{"formula": "TiAuIn", "sg": "F-43m, #216", "xc": "DFT (PBEsol)", "remark": "without LO-TO splitting", "highest zone-center phonon frequency [cm-1]": 200}
{"formula": "SnGeSi4", "sg": "P3m1, #156", "case": "+1.6% uniaxial deformation along [0001], cell otherwise fixed", "xc": "hybrid DFT (HSE06)", "energy relative to the unstrained cell [meV/atom]": 3.131, "uniaxial stress, positive in tension [GPa]": 2.725}
{"formula": "MgHfCoGa", "sg": "F-43m, #216", "xc": "vdW-DF2", "volume [Å³/atom]": 17.0}
{"formula": "SrAl2P2", "sg": "P6_3/mmc, #194", "xc": "DFT (r2SCAN)", "elastic Debye temperature [K]": 474.1}
{"formula": "W4Si3Ge5", "sg": "Imm2", "xc": "DFT (r2SCAN)", "mean distance from Ge to its 10 nearest neighbours [Å]": 2.688}
{"formula": "Ba2ScO3F", "sg": "P4/nmm, #129", "xc": "HSEsol", "theoretical band gap [eV]": 4.96}
{"formula": "LiRuBr4", "sg": "I-4, #82", "xc": "r2SCAN+rVV10", "mean electron effective mass [m_e]": 2.66}
{"formula": "CaZnGe", "sg": "Cmcm", "xc": "DFT (r2SCAN)", "lattice constant a [Å]": 4.255, "lattice constant b [Å]": 7.371, "lattice constant c [Å]": 8.270, "density [g/cm³]": 4.560, "mean distance to the nearest neighbour [Å]": 2.708, "mean distance from Ge to its 3 nearest neighbours [Å]": 2.457}
{"formula": "CaCoOS", "sg": "Cmc21", "xc": "hybrid DFT (HSE06)", "net magnetic moment [μB/atom]": 0.00}
{"formula": "ScIn2N3", "sg": "P-3m1", "xc": "SevenNet-0 (machine-learned potential)", "remark": "without LO-TO splitting", "highest zone-center phonon frequency [cm-1]": 477}
{"formula": "Na2ZnSiTe4", "sg": "I-4, #82", "xc": "DFT (r2SCAN)", "remark": "without LO-TO splitting", "highest zone-center phonon frequency [cm-1]": 353}
{"formula": "Sn4CGe3", "sg": "P-4m2, #115", "xc": "rev-vdW-DF2", "volume [Å³/atom]": 26.5}
{"formula": "CuAuSn", "sg": "I4/mmm, #139", "case": "+0.5% equibiaxial strain in (001)", "xc": "PET-OMAD-S (machine-learned potential)", "remark": "without LO-TO splitting", "highest zone-center phonon frequency [cm-1]": 179}
{"formula": "dicobalt carbide", "sg": "Pnnm, #58", "case": "ε_[100] = +2.4%, uniaxial", "xc": "hybrid DFT (HSE06)", "theoretical band gap [eV]": 0.00}
{"formula": "VSnTaS6", "sg": "P3m1, #156", "xc": "r2SCAN+rVV10", "formation energy [eV/atom]": -0.94}
{"formula": "CsGaSe2-mC16", "case": "in the CsAlSe2 lattice", "xc": "DFT (PBEsol)", "remark": "without LO-TO splitting", "highest zone-center phonon frequency [cm-1]": 287}
{"formula": "TaNb2AsBi2", "sg": "Imm2, #44", "xc": "DFT (r2SCAN)", "density [g/cm³]": 11.21, "mean distance to the nearest neighbour [Å]": 2.761, "lattice constant a [Å]": 3.666, "lattice constant b [Å]": 3.667, "lattice constant c [Å]": 37.88, "mean distance from the Bi site to its 6 nearest neighbours [Å]": 2.847}
{"formula": "BaIr", "sg": "R-3m, #166", "xc": "DFT (PBEsol)", "volume [Å³/atom]": 36.1}
{"formula": "MgScS2", "sg": "R-3m", "xc": "AM05", "theoretical band gap [eV]": 0.00}
{"formula": "Sc3HfCu2", "sg": "P4/mmm, #123", "xc": "DFT (PBEsol)", "density of states within about 0.2 eV of the Fermi level [states/eV per atom]": 0.913, "shear modulus (Hill average) [GPa]": 45.73, "Young's modulus (Hill average) [GPa]": 117.5, "elastic constant C11 [GPa]": 149.5, "elastic constant C12 [GPa]": 58.71, "elastic constant C13 [GPa]": 66.68}
{"formula": "ScTiPt2", "sg": "P4/mmm", "xc": "r2SCAN+rVV10", "volume [Å³/atom]": 16.6}
{"formula": "In5AlSb6", "sg": "R3", "xc": "SevenNet-0 (machine-learned potential)", "lowest optical phonon at the zone centre (negative if imaginary) [cm⁻¹]": 38.08}
{"formula": "NiAs-type aluminum phosphide", "case": "at 8 gigapascals", "xc": "hybrid DFT (HSE06)", "theoretical band gap [eV]": 0.00, "measured": "AlP (F-43m) at ambient pressure: band gap 2.5 eV (4 K, excitonic edge of the indirect gap)"}
{"formula": "manganese carbodiimide", "sg": "P-6m2, #187", "xc": "PET-OMat-S (machine-learned potential)", "formation energy [eV/atom]": -0.10}